Comparing methods with experiment: volume

Tl2Ti4O9 (C2/m): calculated: HSE06 14.42 Å³/atom; r2SCAN 14 Å³/atom; r2SCAN+rVV10 13.67 Å³/atom | experiment: 13.78 Å³/atom (diffraction)
BaNiGe (Pnma): calculated: GAM 28.15 Å³/atom; PBEsol 24.09 Å³/atom; LDA 23.21 Å³/atom; r2SCAN 25.22 Å³/atom; PBE 25.35 Å³/atom | experiment: 25.03 Å³/atom (293 K, diffraction)
MnNb2O6 (Pbcn): calculated: HSE06 11.76 Å³/atom; r2SCAN 11.69 Å³/atom; PBE 11.91 Å³/atom; PBE+U 12.22 Å³/atom; PBEsol 11.41 Å³/atom | experiment: 11.73 Å³/atom (diffraction)
Na3RuH7 (P42/mnm): calculated: r2SCAN 10.7 Å³/atom; HSE06 10.79 Å³/atom | experiment: 11.13 Å³/atom (diffraction)
CdSb-type ZnAs: calculated: PBEsol 19.01 Å³/atom; B3LYP 20.86 Å³/atom; PBE0 19.63 Å³/atom; PBE 20.08 Å³/atom; HSE06 19.68 Å³/atom | experiment: 19.46 Å³/atom (100 K, diffraction); 19.49 Å³/atom (300 K, diffraction)
Co(NH3)6(SeCN)Cl2 (C2/m): calculated: r2SCAN+rVV10 9.43 Å³/atom | experiment: 9.90 Å³/atom (293 K, diffraction)
RbGa2P5O16 (Pc): calculated: r2SCAN 13.47 Å³/atom | experiment: 13.42 Å³/atom (diffraction)
MnZn (Pm-3m): calculated: PBE 13.41 Å³/atom; PW91 13.34 Å³/atom; PBEsol 12.71 Å³/atom; LDA 12.15 Å³/atom; optB86b-vdW 12.98 Å³/atom | experiment: 14.47 Å³/atom (diffraction)